First-principles data

With TPSS, we obtain for CsCuCdTe2 (space group #67) a calculated bandgap of 1.9 eV.
With DFT-LDA, we obtain for NaO2Cl (space group #15) (ε_[001] = +1%, uniaxial) a direction-averaged optical dielectric constant of 2.746 and a polarization-averaged long-wavelength refractive index of 1.657.
Calculations on Pb2CdS2Se (space group #164) (external pressure of 2 GPa) with DFT (PBEsol) yield a V/N of 24 Å³ per atom.
Calculations on Ti3NbPd2 (space group #123) with BEEF-vdW yield a calculated bandgap of 0.0 eV.
Calculations on Ge5Sn3 (space group R3m) with DFT (PBEsol) yield a lowest zone-centre optic mode frequency (negative when imaginary) of 36.50 cm⁻¹.
With WC, we obtain for NaBC (space group #194) a calculated bandgap of 0.8 eV.
With r2SCAN meta-GGA, we obtain for LiBrF2 (space group #194) a lowest zone-centre optic mode frequency (negative when imaginary) of -72.15 cm⁻¹.
Calculations on Cs2RbAsF6 (space group #225) with r2SCAN meta-GGA yield a ΔHf of -2.7 eV/atom.
With DFT (PBEsol), we obtain for Na2H4O2BrI (space group Pmm2) a calculated bandgap of 3.6 eV.
With HSE06 hybrid DFT, we obtain for Ge4SSeTe2 (space group #160) a calculated minimum direct energy gap of 0.974 eV.
With HSE06 hybrid DFT, we obtain for CuAg3Si2Se6 (space group #1) a ΔHf of -0.4 eV/atom.
Calculations on V6Mo3MnCr2 (space group #65) with vdW-DF-C09 (remark: doubtful: it includes the strain energy of another functional's geometry) yield a ΔH_mix relative to V2MoCr (P4/mmm) and V2MoMn (P4/mmm) of -5.909 meV per atom.
With DFT (PBEsol), we obtain for Ga3Al5As4Bi4 (space group R3m) a calculated bandgap of 0.0 eV.
Calculations on Ta2FeCoNi4 (space group #65) with HSE06 hybrid DFT (remark: doubtful: the cell isn't fully relaxed) yield a V/N of 13 Å³ per atom.
With MS-PBEl, we obtain for TaW2Ga (space group #123) a V/N of 16 Å³ per atom.
Calculations on CuAl5 (space group P4/mmm) with r2SCAN meta-GGA (remark: doubtful) yield a DOS near EF (about ±0.2 eV) of 0.313 states/eV per atom.
Calculations on In6Si5 (space group #167) with DFT-LDA (remark: doubtful: it includes the strain energy of another functional's geometry) yield a ΔHf of 0.3 eV/atom.
Calculations on HfTiMoPd (space group F-43m) with r2SCAN meta-GGA yield a ΔHf of -0.4 eV/atom.
With r2SCAN meta-GGA, we obtain for cubic BaNbO3 a ΔHf of -3.1 eV/atom.
Calculations on HfV3S3Se5 (space group #6) with r2SCAN meta-GGA yield a net magnetization of 0.3 μB/atom.
Calculations on CsAlS2 (space group #15) (ε_[010] = +2.4%, uniaxial) with rev-vdW-DF2 yield a V/N of 31 Å³ per atom.
Calculations on InGa4BSb6 (space group #156) with DFT-LDA (remark: doubtful: it includes the strain energy of another functional's geometry) yield a ΔHf of 0.1 eV/atom.
Calculations on Au3In (space group Pmmn) (-3% uniaxial strain along [001]) with HSE06 hybrid DFT yield a V/N of 18 Å³ per atom. Experiment gives unstrained Au3In (Pmmn) a volume of 17.98 Å³/atom (diffraction).
With MACE-MPA-0+D3(BJ) (machine-learned potential), we obtain for BeHg2Te3 (space group Cmc21) an isotropic shear modulus μ (Hill approximation) of 16.51 GPa, an isotropic Young's modulus in the Voigt–Reuss–Hill (VRH) scheme of 44.38 GPa, a Hill-averaged Poisson ratio of 0.344, a vL (polycrystal) of 3.091 km s⁻¹, a speed of sound (shear waves, polycrystal) of 1.505 km s⁻¹ and a Debye temperature ΘD from the average sound velocity of 161.8 K.